Task: estimate the rMS-RPBEl result for Cs2MnFeC6N6 (I4/mmm).
Answer: mean density of states in a window of roughly ±0.4 eV centred on EF 0.099 states/eV per atom, degree of spin polarisation around EF -93.80 % and largest local spin magnetic moment μ_spin 0.913 μB

Q: What does LDA (VWN) give for Mn incorporated on the Fe sublattice in hexagonal Ti2FeAl3 (P6_3/mmc, #194) (25% Mn) (remark: doubtful)?
A: The net spin magnetization integrated over the cell is 0.001 μB.

Task: estimate the PBEsol result for Ru substituting for Ir in Y4IrIn (F-43m) (1 in 4).
Answer: mean density of states in a window of roughly ±0.4 eV centred on EF 0.833 states/eV per atom

Q: What does MACE-MPA-0 (machine-learned potential) give for TiMnRhCo (F-43m)?
A: The longitudinal wave velocity of the polycrystalline aggregate is 5.887 km/s, the isotropic aggregate VS is 2.801 km/s and the Debye temperature from elastic constants is 391.3 K.

Task: estimate the PET-OMAD-S (machine-learned potential) result for Pb incorporated on the Ag sublattice in cubic AgCuSn (F-43m, #216) (1 in 8).
Answer: substitution energy E_sub 0.1 eV

Task: estimate the HSE06 result for tetragonal UAsS (P4/nmm, #129).
Answer: calculated Eg 0.0 eV
Experimentally, it has a band gap of 0 eV (a metal, no gap).

Q: What does r2SCAN give for Ni3Cu (R-3m)?
A: The total magnetic moment per atom is 0.5 Bohr magnetons per atom.

Q: What does r2SCAN give for Cs2SO3 (P-3m1)?
A: The electron band mass is 1.07 m0.

Task: estimate the OFR2 result for orthorhombic Nb5Ru (Cmmm, #65) (remark: doubtful: it includes the strain energy of another functional's geometry).
Answer: formation energy -0.2 eV atom⁻¹

Q: What does PBEsol give for the (10-10) hexagonal Mg3Y3CuZn2 surface (P-62m, #189) (19.2 Å film)?
A: The surface energy γ is 1.3 J/m^2.

Task: estimate the GAM result for α-PbO2 (Pbcn, #60) (remark: doubtful: it includes the strain energy of another functional's geometry).
Answer: formation energy -0.7 eV atom⁻¹
Experiment gives it a formation enthalpy of -265.77 kJ/mol (α, orthorhombic, 298 K).

Q: What does DD-r2SCANH give for Sb incorporated on the Se sublattice (site 4 of 5) in monoclinic WMo3S3Se5 (Pm, #6) (1 in 10)?
A: The calculated E_LUMO − E_HOMO is 0.000 eV.

Task: estimate the r2SCAN result for the (100) tetragonal Pt7ZnSi2 surface (I4/mmm, #139) (7.9 Å film).
Answer: workfunction 5.1 eV

Q: What does HSE06 give for a neutral N self-interstitial in trigonal CoC6N6H3 (P-31m, #162) (32-atom cell, from the pure elements) (remark: doubtful: it includes the strain energy of another functional's geometry)?
A: The E_f is 5.5 eV.

Q: What does vdW-DF give for a neutral Se antisite on the Cu site in a sheet of Cu2Sb2Se5 (36-atom cell)?
A: The mean density of states in a window of roughly ±0.4 eV centred on EF is 0.510 states/eV per atom.

Q: What does r2SCAN give for the (001) tetragonal TiVSn surface (I4/mmm, #139) (7.1 Å film)?
A: The calculated Eg is 0.0 eV.

Task: estimate the r2SCAN result for the (010) surface of NbW3Mo6 (P21/m) (4.4 Å film).
Answer: workfunction 4.5 eV

Q: What does LDA give for the (001) orthorhombic ZrCoGe surface (Pnma, #62) (7.1 Å film)?
A: The workfunction is 3.8 eV.

Q: What does HSE06 give for the (110) orthorhombic V2AuS4 surface (Imm2, #44) (9.2 Å film) (remark: doubtful: it includes the strain energy of another functional's geometry)?
A: The surface energy γ is 0.8 J/m^2.

Q: What does HISS give for Ge incorporated on the Ga sublattice in MAX-phase V2GaC (1 in 8)?
A: The mean density of states in a window of roughly ±0.4 eV centred on EF is 0.405 states/eV per atom.

Task: estimate the vdW-DF2 result for Pd incorporated on the Pt sublattice in rhombohedral Ti2Pt3Cu3 (R32, #155) (1 in 12) (remark: doubtful: it includes the strain energy of another functional's geometry).
Answer: substitution energy E_sub 0.5 eV

Q: What does HSE06 give for Mg substituting for Si (next to 6 Si) in GeSi7 (R-3m) (1 in 28)?
A: The mean density of states in a window of roughly ±0.4 eV centred on EF is 0.398 states/eV per atom.

Q: What does AM05 give for a neutral Cu interstitial in VSn3S8 (R-3m) (24-atom cell)?
A: The mean density of states in a window of roughly ±0.4 eV centred on EF is 0.365 states/eV per atom, the degree of spin polarisation around EF is 71.23 %, the net spin magnetization integrated over the cell is 3.001 μB and the largest local spin magnetic moment μ_spin is 1.302 μB.

Task: estimate the HSE06 result for Ge incorporated on the Sb sublattice in tetragonal Y2Sc2CSb2 (I4/mmm, #139) (1 in 10).
Answer: substitution energy E_sub 0.3 eV